Computed values

| Formula | Space group | observed | Functional | Remark | Atomic volume [Å³ per atom] |
|---|---|---|---|---|---|
| MnIr3 | P63/mmc | - | PET-OMat-S (machine-learned potential) | not the ground state | 13.8 |
| CdHg3S2SeTe | Amm2 | - | PBEsol | - | 28.4 |
| Sb4As2TeS3 | Cm | - | r2SCAN+D3(BJ) | - | 26.0 |
| SrTeO4 | Pbcn | volume 15.40 Å³/atom (295 K, diffraction) | r²SCAN | - | 15.4 |